Simulation summary

- HHgOF (Pnma, #62): HSE (remark: without LO-TO splitting) top zone-centre optical mode 3513 cm-1
- WCo5 (P-62m, #189): LDA (remark: doubtful: it includes the strain energy of another functional's geometry) formation energy from the elements -0.1 eV per atom
- YAgAs (P63/mmc, #194): GGA-PBEsol calculated bandgap energy 0.0 eV
- zinc sulfide (ZnS) (P3m1, #156), (10-10) in-plane biaxial strain of +2%, no out-of-plane cell relaxation: GGA-PBEsol calculated minimum direct band gap 1.862 eV; vs lab value: unstrained ZnS (zinc blende, F-43m): band gap 3.68 eV (direct, bulk)
- Ga2AlPAs2 (Cm, #8): PET-OMat-S (machine-learned potential) volume per atom 23 Å³/atom
- CaLaSbTe (R3m, #160): GGA-PBEsol volume per atom 33 Å³/atom
- TaW2MoAs4 (Amm2, #38), keeping the TaW2MoP4 lattice: r²SCAN electronic density of states near the Fermi level (within about 0.2 eV) 0.353 states/eV per atom
- ordered AlP0.75Sb0.25 (Amm2, #38): HSE calculated minimum direct band gap 1.145 eV
- CoAu2CuSn2 (Immm, #71), -0.75% axial strain in the [100] direction: PBEsol+DMFT (remark: not the ground state) calculated bandgap energy 0.0 eV
- ordered PdNiGe0.5Si0.5 (P4mm, #99): optB88-vdW (remark: doubtful: it includes the strain energy of another functional's geometry) formation energy from the elements -0.5 eV per atom
- CaInSiH (P3m1, #156): GGA-PBEsol lowest q = 0 optical phonon frequency ν_opt (minus sign if imaginary) 132.2 cm-1
- ordered LiCdP0.5Sb0.5 (R3m, #160): SevenNet-l3i5 (machine-learned potential) shear modulus (VRH average) 16.96 GPa, polycrystalline Young's modulus (Hill) 44.72 GPa, single-crystal elastic constant C11 64.70 GPa, single-crystal elastic constant C12 32.42 GPa, single-crystal elastic constant C13 27.54 GPa, single-crystal elastic constant C33 65.79 GPa
- HfZr2Ru3Fe3Si3 (Imm2, #44): HSE calculated bandgap energy 1.6 eV
- Ga7N2P2As3 (R3m, #160), -0.75% biaxial strain parallel to (0001): r²SCAN (remark: without LO-TO splitting) top zone-centre optical mode 597 cm-1
- Al2SSe2 (Imm2, #44): PET-MAD-S 1.6+D3(BJ) (machine-learned potential) (remark: without LO-TO splitting) top zone-centre optical mode 495 cm-1
- Al3NP2 (P3m1, #156), 10 GPa: GGA-PBEsol lowest q = 0 optical phonon frequency ν_opt (minus sign if imaginary) 65.38 cm-1
- Cu2HgSiS4 (Pc, #7): HSE volume per atom 20 Å³/atom
- distrontium cuprate (Sr2CuO3) (Immm, #71), +2% biaxial strain parallel to (010): PET-OMAD-S (machine-learned potential) lowest q = 0 optical phonon frequency ν_opt (minus sign if imaginary) 111.9 cm-1
- B2CS (I-42d): GGA-PBEsol conduction-band effective mass 0.35 mₑ
- Al2STe2 (I41md, #109): GGA-PBEsol lowest q = 0 optical phonon frequency ν_opt (minus sign if imaginary) 39.99 cm-1, mean high-frequency relative permittivity 5.699, zero-frequency electronic refractive index (directional average) 2.387
- ordered In0.6Al0.4P (Imm2, #44): GFN1-xTB (tight binding) B0 69 GPa
- α-AuO2F6, 4 GPa: r²SCAN+D3(BJ)-ATM volume per atom 12 Å³/atom; vs lab value: AuO2F6 (P-1) at ambient pressure: volume 13.06 Å³/atom (diffraction)
- Ba2TaO4 (I4/mmm, #139), 6 GPa: r²SCAN volume per atom 15 Å³/atom
- Fr2ZnF4 (I4/mmm, #139): HSE B0 25 GPa
- YV2Ga2 (I4/mmm, #139), 20 GPa: HISS electronic density of states near the Fermi level (within about 0.2 eV) 0.591 states/eV per atom
- Rb2CdBr4 (I4/mmm, #139), keeping the Rb2CrBr4 lattice: r²SCAN lowest q = 0 optical phonon frequency ν_opt (minus sign if imaginary) 35.55 cm-1
- rhodium monoarsenide (RhAs) (P63/mmc, #194): MACE-MPA-0 (machine-learned potential) (remark: without LO-TO splitting) top zone-centre optical mode 184 cm-1
- ordered Ba0.5Ca0.5HgAl (P-3m1, #164): HSE calculated bandgap energy 0.0 eV
- MgZrCo (Cmcm), at 6 GPa: PET-OMat-S (machine-learned potential) (remark: without LO-TO splitting) top zone-centre optical mode 312 cm-1
- Hf2Zr2TiCrN6 (C2, #5): r²SCAN (remark: not the ground state) density ρ 9.028 g cm⁻³, mean NN distance 2.179 Å, cell parameter a 5.467 Å, unit-cell edge length b 9.461 Å, c 5.469 Å, cell angle beta (conventional cell) 109.9 deg
- Ag2CdVTe4 (I-42m): PET-OMat-S (machine-learned potential) B0 40 GPa
- BaMgAu2In2 (P-3m1, #164): r²SCAN+SOC formation energy from the elements -0.6 eV per atom